1. Ti<sub>3</sub>TaSe<sub>8</sub> in P-3m1: MS-B86bl (remark: doubtful: it includes the strain energy of another functional's geometry) formation energy -1.00 eV/atom
2. ZnHg<sub>2</sub>SSe<sub>2</sub> in P3m1: DFT-HSE06 density of states within about 0.2 eV of the Fermi level 0.305 states/eV per atom
3. Mg<sub>3</sub>Hg<sub>3</sub>Se<sub>2</sub>Te<sub>4</sub> in P3m1: DFT-PBEsol formation energy -0.57 eV/atom
4. HfSi<sub>2</sub>O<sub>6</sub> in C222: mBJ electron effective mass 4.98 m_e
5. ordered Hf<sub>2</sub>In<sub>0.5</sub>Ga<sub>0.5</sub>N in P-6m2: SCAN density of states within about 0.2 eV of the Fermi level 0.293 states/eV per atom
6. La<sub>2</sub>Y<sub>3</sub>LuO<sub>9</sub> in P3m1, +1.6% biaxial strain in the (10-10) plane, other dimensions held: SevenNet-l3i5 (machine-learned potential) energy relative to the unstrained cell 6.046 meV/atom, mean in-plane stress, positive in tension 3.988 GPa
7. Fe2AlB2 in Cmmm, spins parallel: DFT (LDA) (remark: doubtful) volume 8.6 Å³/atom [experimental value: Fe2AlB2 (Cmmm): volume = 9.28 Å³/atom (diffraction)]
8. MnPt<sub>2</sub>Ni<sub>3</sub> in Pmmm: TM magnetic moment 0.98 μB/atom
9. LiBa<sub>2</sub>CuSb<sub>2</sub> in P-6m2: DFT-PBEsol computed band gap 0.26 eV
10. Ru<sub>12</sub>Al<sub>2</sub>Ge in I4/m: DFT-r2SCAN density 10.82 g/cm³, mean distance to the nearest neighbour 2.643 Å, lattice constant a 6.016 Å, lattice constant c 11.36 Å, mean distance from the Ge site to its 12 nearest neighbours 2.701 Å
11. Cr<sub>5</sub>Ge<sub>3</sub>C in P6<sub>3</sub>/mcm: DFT-r2SCAN density of states within about 0.4 eV of the Fermi level 0.646 states/eV per atom, spin polarisation near the Fermi level 21.48 %, largest spin moment on one atom 2.260 μB
12. CrInAl2 in I4/mmm: PET-OMat-S (machine-learned potential) shear modulus (Hill average) 51.16 GPa, Young's modulus (Hill average) 127.9 GPa, highest zone-centre vibration of the computed cell 322.3 cm⁻¹, Poisson's ratio (Hill average) 0.250, longitudinal speed of sound in a polycrystal 5.198 km/s, transverse speed of sound in a polycrystal 3.000 km/s